We ran PBEsol on Sc$_{4}$C$_{3}$N in Pm-3m and found that its mean atomic volume is 12.1 Å3/atom.

When Cd$_{3}$ZnTe$_{2}$Se$_{2}$ in Cmm2 is calculated with PBE, the mean atomic volume is 31.2 Å3/atom.

We ran r²SCAN+SOC on LaCe$_{7}$ in Fm-3m and found that its mean atomic volume is 26.4 Å3/atom.

We ran PBEsol+D3 on BaSrCd$_{4}$P$_{4}$ in C2/m and found that its mean atomic volume is 23.4 Å3/atom.

When SnSi$_{3}$GeC$_{5}$ in C222$_{1}$ is calculated with MACE-MPA-0 (machine-learned potential), the mean atomic volume is 11.9 Å3/atom.

We ran PBEsol on Rb$_{2}$B$_{2}$SeS$_{5}$ in P2$_{1}$ and found that its mean atomic volume is 23.4 Å3/atom.

We ran GFN1-xTB (tight binding) on Si$_{2}$CGe in Pmn2$_{1}$ and found that its mean atomic volume is 17.0 Å3/atom.

We ran PBEsol on LaBi$_{2}$Pb in P4/mmm and found that its mean atomic volume is 29.9 Å3/atom.

We ran PBE on Ge3Si5 in Cm and found that its mean atomic volume is 21.7 Å3/atom.

We ran PBE on Ba$_{2}$ZnBi$_{2}$ in Ibam and found that its mean atomic volume is 38.8 Å3/atom. In experiments on it, the volume is 36.96 Å³/atom (200 K, diffraction).

When cubic perovskite cesium cadmium chloride is calculated with revPBE+D3(BJ), the mean atomic volume is 30.0 Å3/atom. In the lab, CsCdCl3 (Pm-3m) shows a volume of 28.12 Å³/atom (diffraction).

We ran PBE on Mg$_{4}$SnPbO$_{8}$ in F-43m and found that its mean atomic volume is 12.0 Å3/atom.

We ran PBE on In$_{3}$Sb$_{2}$P in I-4m2 and found that its mean atomic volume is 33.0 Å3/atom.

When InAlPSb in R3m is calculated with SevenNet-l3i5 (machine-learned potential), the mean atomic volume is 28.5 Å3/atom.

When ordered Si$_{0.5}$Sn$_{0.375}$Ge$_{0.125}$ in Pm-3m is calculated with PBE, the mean atomic volume is 21.6 Å3/atom.

When rutile (titanium dioxide) is calculated with Buckingham (force field), the mean atomic volume is 10.1 Å3/atom. Measurements on TiO2 (P42/mnm) find a volume of 10.41 Å³/atom (diffraction).

When FeOCl-type hafnium nitride chloride is calculated with PET-OMat-S+D3(BJ) (machine-learned potential), the mean atomic volume is 19.1 Å3/atom.

When Cd4TeSe3 in P-43m is calculated with Stillinger-Weber (force field), the mean atomic volume is 29.2 Å3/atom.

When BiSbTe$_{3}$ in P2$_{1}$/m is calculated with PBE+D3(BJ), the mean atomic volume is 32.4 Å3/atom.

When ordered AgI$_{0.25}$Br$_{0.75}$ in Pm-3m is calculated with SevenNet-0 (machine-learned potential), the mean atomic volume is 26.1 Å3/atom.

When half-Heusler LiGaSi is calculated with PBEsol (remark: doubtful), the mean atomic volume is 16.8 Å3/atom. In experiments on LiGaSi (F-43m), the volume is 18.83 Å³/atom (diffraction).

We ran PET-OMat-S (machine-learned potential) on Ta2NbN3 in P-62m and found that its mean atomic volume is 11.6 Å3/atom.

When ordered Hf$_{0.5}$Zr$_{0.5}$N in P-6m2 is calculated with PBE, the mean atomic volume is 11.9 Å3/atom.

When CsRbBr2 in P4/mmm is calculated with r2SCAN, the mean atomic volume is 37.8 Å3/atom.

When CSi$_{7}$ in Pm is calculated with PBE, the mean atomic volume is 17.5 Å3/atom.

When CoNiSi$_{4}$ in C2/m is calculated with LDA, the mean atomic volume is 12.4 Å3/atom.

We ran revTPSS on ordered Cd$_{0.75}$Hg$_{0.25}$Te in P-43m and found that its mean atomic volume is 35.3 Å3/atom.

When Ni$_{3}$Sn in Pmmn is calculated with MACE-MPA-0 (machine-learned potential), the mean atomic volume is 12.9 Å3/atom. When Ni3Sn (Fm-3m) is measured, the volume is 13.37 Å³/atom (diffraction).

We ran PBEsol on cubic silver(I) oxide and found that its mean atomic volume is 17.5 Å3/atom. As measured, it has a volume of 17.98 Å³/atom (diffraction).

When Cs$_{2}$AgGaCl$_{6}$ in P-3m1 is calculated with LDA, the mean atomic volume is 26.3 Å3/atom.

We ran MACE-MPA-0 (machine-learned potential) on LaPt$_{2}$GeSi in P4/nmm and found that its mean atomic volume is 19.2 Å3/atom.

When CaSc$_{2}$ZrO$_{6}$ in P2$_{1}$/c is calculated with PET-OMat-S (machine-learned potential), the mean atomic volume is 13.0 Å3/atom.